At the r2SCAN+D3(BJ) level, TeBiI in P3m1 shows a calculated electronic band gap of 1.50 eV. Measurements on TeBiI (P3m1) find an optical gap of 0.45 eV (295 K, indirect edge, includes participating phonon energy, absorption edge).

According to HSE, WCo3In2 in P4/mmm has a calculated electronic band gap of 0.00 eV.

At the HSE06+D3(BJ) level, TiTeSe2S2 in P-1 (+3.6% biaxial strain in (100), no Poisson relaxation) shows a calculated electronic band gap of 0.53 eV.

At the GW (G₀W₀@r2SCAN) level, LiZnSO4F in C2/c shows a calculated electronic band gap of 7.90 eV.

At the HSE06+D3(BJ) level, Hg4Te3Se in Pm shows a calculated electronic band gap of 0.75 eV.

At the HISS+SOC level, La2PTe in P4/mmm (cell parameters taken from La2AsTe) shows a calculated electronic band gap of 0.00 eV.

According to HSE, the Ba-Sr-Cd compound BaSr2Cd in I4/mmm has a calculated electronic band gap of 0.00 eV.

According to DD-RSH-CAM+SOC, Sc2O3 in C2/m has a calculated electronic band gap of 7.05 eV. As measured, Sc2O3 (Ia-3) has a band gap of 6.0 eV (approximate).

At the HSE level, the Cu-Ag-In compound Cu3AgIn in Cm (at 5 gigapascals) (remark: doubtful: it relaxed to a cell whose proportions differ from the given one's by over 8%) shows a calculated electronic band gap of 0.00 eV.

At the AM05 level, BaSnSeO6 in P312 shows a calculated electronic band gap of 2.52 eV.

At the HLE17 level, GaInSe2 (gallium indium selenide) in R3m shows a calculated electronic band gap of 0.41 eV.

According to PBEsol+SOC, the Ti-Co-Al compound TiCo2Al2 in I4/mmm has a calculated electronic band gap of 0.00 eV.

According to HSE, CaAl2Te4 in P4/nbm has a calculated electronic band gap of 1.98 eV.

According to HSE, In2SbGaAlAs5 in Cm has a calculated electronic band gap of 0.64 eV.

At the r2SCAN-L level, Ti3C2N in P-3m1 shows a calculated electronic band gap of 0.00 eV.

At the DFT-LDA level, the Au-Cu compound Au3Cu5 in Cmmm (+2.4% biaxial strain in (001), no Poisson relaxation) shows a calculated electronic band gap of 0.00 eV.

At the mBEEF level, Al3NAs2 in I-4m2 (-0.75% uniaxial strain along [110]) shows a calculated electronic band gap of 0.63 eV.

At the N12-SX level, La2InSi in Fm-3m shows a calculated electronic band gap of 0.00 eV.

At the r2SCAN+D3(BJ) level, In3Ga5As8 (indium gallium arsenide) in P3m1 (cell parameters taken from In3Ga5Sb8) shows a calculated electronic band gap of 0.00 eV.

At the vdW-DF2 level, the Hf-Zn-Ga compound Hf2ZnGa3 in R-3m shows a calculated electronic band gap of 0.00 eV.

At the GGA-PBEsol level, the Ce-Cu-Al compound CeCuAl3 in Fmm2 shows a calculated electronic band gap of 0.00 eV. In experiments on CeCuAl3 (tetragonal BaNiSn3 type, I4mm), the band gap is 0 eV (metallic, no gap).

At the GGA-PBEsol level, NaLuO2 in P63/mmc (at 6 GPa) shows a calculated electronic band gap of 3.72 eV.

At the BEEF-vdW level, IrNi in Pmmn (on the lattice of IrRh) shows a calculated electronic band gap of 0.00 eV.

At the HSE level, AlSiTe in R-3m (+3% shear strain between [1-100] and [0001]) shows a calculated electronic band gap of 1.41 eV.